[LDA] ZrTiSn2 (Pmn21), -1.5% biaxial strain in the (010) plane: volume = 20.2 Å^3/atom
[MACE-MPA-0 (machine-learned potential)] MoRu2Al (Fm-3m), at the lattice parameters of TaRu2Al: frequency of the lowest Γ-point optical mode (negative values denote imaginary frequencies) = 66.10 cm-1
[vdW-DF-cx] ZnPtF6 (R-3): volume = 12.3 Å^3/atom; vs expt.: volume 12.37 Å³/atom (diffraction)
[PET-MAD-S 1.6 (machine-learned potential)] YAl3B2N6 (Cm): volume = 10.6 Å^3/atom
[PET-OMat-S (machine-learned potential)] CaSc2NbO6 (R32): volume = 12.8 Å^3/atom
[PBE] WMoGe2Si2 (Cm): density of states within about 0.4 eV of the Fermi energy = 0.205 states/eV per atom
[PBE] SmV3Ni2 (P6/mmm): E_f = 0.01 eV per atom
[PBEsol] Ga2TeSe, freestanding sheet (remark: doubtful): conduction band minimum below the vacuum level = 4.15 eV
[PBEsol] SnSe (tin(II) selenide), freestanding sheet, biaxial in-plane strain ε = -2%: mean nearest-neighbour distance = 2.697 angstrom, vertical height h between the lowest and highest atoms = 2.770 angstrom, minimum first-shell distance around Sn = 2.697 angstrom, d_max from Sn to its first coordination shell = 2.935 angstrom
[r2SCAN] VMoSi4 (C2/m): volume = 13.0 Å^3/atom
[PBEsol] SrIn2Ag (P4/mmm), [100] axis strained uniaxially by +3% (remark: without LO-TO splitting): highest-frequency Γ mode without LO–TO splitting = 133 cm-1
[PBE] Ti4AlN3 (P63/mmc) (remark: without LO-TO splitting): highest-frequency Γ mode without LO–TO splitting = 596 cm-1; vs expt.: highest zone-centre phonon 596 cm⁻¹ (highest Raman-active mode, E1g, Raman spectroscopy)
[MACE-MPA-0 (machine-learned potential)] Rb2TaNbO6 (Fm-3m), on the lattice of K2TaNbO6 (remark: without LO-TO splitting): highest-frequency Γ mode without LO–TO splitting = 869 cm-1
[PBEsol] LaPd2Sb2 (P4/nmm), +1.12% shear deformation between [110] and [001] (remark: doubtful: the cells may differ in a second way, such as a distortion that only some of them made, so their differences needn't come from the stated change): density of states within about 0.2 eV of the Fermi energy = 0.375 states/eV per atom
[PBEsol] CaBi2Pb (P4/mmm) (remark: without LO-TO splitting): highest-frequency Γ mode without LO–TO splitting = 147 cm-1
[LDA] MnFe2Pd4Ni5 (Pmm2), ε_biax = -1% in the (001) plane: density of states within about 0.4 eV of the Fermi energy = 0.998 states/eV per atom, DOS spin polarization near EF = -34.03 %, largest local magnetic moment (spin contribution) = 3.331 μ_B
[LDA] GaAl3O6 (R3): unit cell dimension a = 4.795 angstrom, unit cell dimension c = 13.01 angstrom, density ρ = 4.741 g/cc, mean nearest-neighbour distance = 1.859 angstrom
[PBEsol] Cr3AgN (P-4m2): volume = 11.8 Å^3/atom
[LDA] Hg6S2Se3Te (P3m1): E_f = -0.18 eV per atom
[PBE] CsCl-type YRh (remark: doubtful): density of states within about 0.2 eV of the Fermi energy = 0.546 states/eV per atom, avg. Fermi velocity vF = 4.838 10⁵ m/s
[PBE] Nb3Co2NiSi3 (P3m1): density of states within about 0.2 eV of the Fermi energy = 0.526 states/eV per atom
[LAK] BaLaFe2O6 (Fm-3m), FM state (remark: doubtful: it includes the strain energy of another functional's geometry): E_f = -2.53 eV per atom
[CHGNet 0.3.0 (machine-learned potential)] GaAl2N3 (P3m1): volume = 11.0 Å^3/atom
[r2SCAN] Ba2LaTaO6 (R-3), ε_biax = +3% in the (0001) plane: ΔE vs. the undeformed cell = 20.48 meV atom⁻¹, mean in-plane normal stress in the tension-positive convention = 6.615 GPa
[PBE+D3(BJ)] ZnHgI4 (P-4m2), -2.4% biaxial strain in the (001) plane: ΔE vs. the undeformed cell = 3.998 meV atom⁻¹, mean in-plane normal stress in the tension-positive convention = -0.735 GPa
[SevenNet-0 (machine-learned potential)] Au3Cu3In2Sn (P3m1) (remark: doubtful: it relaxed to a cell whose proportions differ from the given one's by over 8%): volume = 19.8 Å^3/atom
[PBEsol] SiC3 (R3m), -0.75% biaxial strain in the (0001) plane: ε⊥ (normal to the (0001) plane) = 0.161 %
[PET-OMAD-S (machine-learned potential)] CdZnAsI (R3m), -3% biaxial strain parallel to (0001), zero out-of-plane strain: ΔE vs. the undeformed cell = 19.84 meV atom⁻¹, mean in-plane normal stress in the tension-positive convention = -3.793 GPa
[PBEsol] MgSiO3 (magnesium metasilicate) (C2/m): Debye temperature from elastic constants = 696.5 K; vs expt.: MgSiO3 (enstatite, Pbca): Debye temperature 734 K (298 K, from elastic constants)
[SevenNet-l3i5+D3(BJ) (machine-learned potential)] hexagonal indium(III) nitride, ε_biax = -0.5% in the (11-20) plane: volume = 15.7 Å^3/atom; vs expt.: unstrained InN (P63mc): volume 15.39 Å³/atom (diffraction)
[r2SCAN] In3GaS6 (R3), ε_biax = -3% in the (0001) plane: electron band mass = 0.12 mₑ
[PBE] Ga5As3Sb2 (R3m), ε_biax = +0.5% in the (0001) plane: volume = 26.5 Å^3/atom